Computed values

SnTe2 (tin ditelluride) in Fd-3m by SCAN => V/N 33.2 Å³/atom
O6Pb2SnZr in Amm2, at 6 GPa by PET-OMat-S (machine-learned potential) => V/N 14.0 Å³/atom
WMoCo3Ru3 in P-6m2 by DFT-PBE => N(E) within ~0.2 eV of E_F 0.818 states/eV per atom
rock-salt SnTe in Fm-3m by DFT (r2SCAN) => V/N 32.3 Å³/atom; vs measured: volume 31.11 Å³/atom (diffraction)
HfN3TaZr in P3m1 by SevenNet-0 (machine-learned potential) => bulk modulus 303 GPa
PbZrO3 (lead(II) zirconate) in Pm-3m, at 20 GPa by DFT (LDA) => V/N 12.5 Å³/atom; vs measured: PbZrO3 (Pbam) at ambient pressure: volume 14.25 Å³/atom (300 K, diffraction)
BrCl3N4Zr4, sheet by DFT-PBEsol => nearest-neighbor distance averaged over all atoms 2.298 Å, height difference Δz between the highest and lowest atoms 5.774 Å, length of lattice vector a 7.055 Å, lattice constant b 8.224 Å, average distance from the Zr site to its 4 nearest neighbors 2.133 Å
CaTi2S4 in P2/m by DFT-PBEsol => V/N 19.2 Å³/atom
CrMoO6 in P4/mmm by MACE-MPA-0 (machine-learned potential) => softest optical mode frequency at q = 0 (negative if unstable) -429.4 cm-1
CsCl-type AlIr by DFT (LDA) => mean Fermi velocity ⟨v_F⟩ 4.726 10⁵ m/s, Hill-averaged shear modulus G_H 102.3 GPa, VRH-averaged elastic modulus E 271.3 GPa, C11 344.7 GPa, C12 217.2 GPa, C44 140.5 GPa
isoferroplatinum (FePt3) by DFT-PBEsol (remark: not the ground state) => N(E) within ~0.2 eV of E_F 1.196 states/eV per atom, mean Fermi velocity ⟨v_F⟩ 2.892 10⁵ m/s, spin polarization near E_F -44.11 %, highest spin moment of any atom 3.143 μB; vs measured: ordered moment 3.3 μB (Cu3Au type, for Fe, 0 K, saturation moment)
CdLi2Mn3O8 in R-3m, -1.5% biaxial strain in the (11-20) plane by MACE-MPA-0 (machine-learned potential) => V/N 11.6 Å³/atom
Ge3Si2Sn in Imm2, -3% uniaxial strain along [010] by DFT (LDA) => E_strained − E_unstrained 8.855 meV per atom, stress along the uniaxial loading direction (positive for tension) -4.125 GPa
CO8Si3 in C2 by DFT-PBEsol => softest optical mode frequency at q = 0 (negative if unstable) 75.99 cm-1
β1-Cu3Al in Fm-3m by EAM (force field) => V/N 13.2 Å³/atom
Sc2O2S (scandium oxysulphide) in P6_3/mmc, +1.5% uniaxial strain along [1-100], other dimensions held by rSCAN => calculated minimum direct band gap 3.084 eV